Calculations on β-ZnMoO4 with HSE06 yield a computed VBM–CBM gap of 3.53 eV. Experiment gives ZnMoO4 (P2/c) an optical gap of 3.17 eV (at an unstated temperature, by optical absorption, on a powder of microcrystals).
Calculations on tetragonal KN3 (space group P4/mmm) with SCAN yield an atomic volume of 16.9 Å³/atom. In experiments on KN3 (I4/mcm), the volume is 16.62 Å³/atom (diffraction).
Calculations on tetragonal Cs2AgCl (space group P4/mmm) with HSE06 yield a formation energy per atom of -0.95 eV per atom.
Calculations on Hg2Cd4TeSSe4 (space group Cm) with HSE06 yield a computed VBM–CBM gap of 0.64 eV.
With PBEsol, we obtain for monoclinic LiN3 (space group C2/m) a static ε_r of 9.4.
Calculations on tetragonal SnSi2 (space group I4_1/amd) ((110) in-plane biaxial strain of -0.8%) with r²SCAN+SOC (remark: doubtful: the gap is so narrow that the bands may be crossed or inverted) yield a computed VBM–CBM gap of 0.08 eV.
Calculations on LaInS3 (space group Pnma) with PBEsol yield a CBM effective mass of 0.81 m_0.
With r²SCAN+D3(BJ), we obtain for triclinic As5P3 (space group P1) (remark: doubtful: the gap is so narrow that the bands may be crossed or inverted) a computed VBM–CBM gap of 0.07 eV.
Calculations on tetragonal In2Al5Sb7 (space group I-4m2) with r²SCAN yield a crystal density of 4.657 g/cc, a mean NN distance of 2.702 angstrom, a lattice parameter a of 4.442 angstrom, a c-axis length of 43.97 angstrom and a mean distance d_avg of the 4 nearest atoms from the Sb site of 2.721 angstrom.
With CAM-B3LYP, we obtain for HfZrS4 (space group P2/m) a computed VBM–CBM gap of 4.42 eV.
With PBEsol, we obtain for rhombohedral Na2PbSnCl6 (space group R3) (-1% uniaxial strain parallel to [0001]) a ΔE vs. the undeformed cell of 0.112 meV atom⁻¹ and a uniaxial stress (tension positive) of -0.127 GPa.
With r²SCAN, we obtain for tetragonal LaMn2Si2 (space group I4/mmm) a crystal density of 5.810 g/cc.
Calculations on orthorhombic BaLi3 (space group Pmmm) (cell parameters taken from BaMg3) with PBEsol yield a direction-averaged ω_p of 3.636 eV and an orientationally averaged ρλ figure of merit of 15.98 10⁻¹⁶ Ω m².
With PBEsol, we obtain for hexagonal Hf4ZnGaO2 (space group P-6m2) a N(E) within ~0.2 eV of E_F of 0.641 states/eV per atom, a Hill-averaged shear modulus G_H of 59.11 GPa, a Young's modulus (Voigt–Reuss–Hill average) of 157.1 GPa, an elastic stiffness coefficient c11 of 218.2 GPa, an elastic stiffness coefficient c12 of 98.34 GPa and an elastic stiffness coefficient c13 of 132.8 GPa.
With r²SCAN, we obtain for orthorhombic ordered CdTe0.75Se0.25 (space group Amm2) (remark: doubtful) a ⟨ε_∞⟩ of 6.825 and a long-wavelength index of refraction (isotropic average) of 2.612.
Calculations on monoclinic Ag2CdSnS4 (space group Pm) (+1.5% uniaxial strain parallel to [100]) with r²SCAN yield a lattice parameter a of 6.881 angstrom, a cell length b of 4.010 angstrom, a c-axis length of 7.222 angstrom, a crystal density of 4.792 g/cc, a mean NN distance of 2.449 angstrom and a shortest S nearest-neighbour distance of 2.386 angstrom. Measurements on unstrained Ag2CdSnS4 (orthorhombic) find a density of 4.9521 g/cm³ (X-ray density).
With SG4, we obtain for monoclinic Hf2TiSnS4Se4 (space group C2/m) a N(E) within ~0.4 eV of E_F of 0.184 states/eV per atom.
With HSE06, we obtain for hexagonal W3N (space group P6_322) (remark: without LO-TO splitting) a top zone-centre optical mode of 648 cm^-1.
With r²SCAN+SOC, we obtain for tetragonal Pb2CaSbBr2Cl (space group P4/mmm) a N(E) within ~0.2 eV of E_F of 0.131 states/eV per atom.
With rVV10, we obtain for monoclinic MnFeAs4 (space group P2/m) a N(E) within ~0.4 eV of E_F of 0.443 states/eV per atom, an electron spin polarization in an energy window around E_F of -52.41 % and a largest single-site spin moment (m_max) of 1.090 μ_B.
Calculations on tetragonal BaFe2PAs (space group I4mm) (+1.5% strain along the [100] axis, no transverse cell relaxation) with HSE06 yield a N(E) within ~0.2 eV of E_F of 0.291 states/eV per atom.
Calculations on rhombohedral KNbO3 (space group R3m) (+1% uniaxial strain parallel to [1-100]) with r²SCAN (remark: doubtful: the cells may differ in a second way, such as a distortion that only some of them made, so their differences needn't come from the stated change) yield an atomic volume of 13.0 Å³/atom. Experimentally, unstrained KNbO3 (P4mm) has a volume of 12.98 Å³/atom (diffraction).
Calculations on monoclinic CaMg3H4N4 (space group P2) with MACE-MPA-0 (machine-learned potential) yield an atomic volume of 10.9 Å³/atom.
With HSE06, we obtain for cubic CuPd2Sn (space group Fm-3m) (cell parameters taken from HfPd2Sn) a computed VBM–CBM gap of 0.00 eV.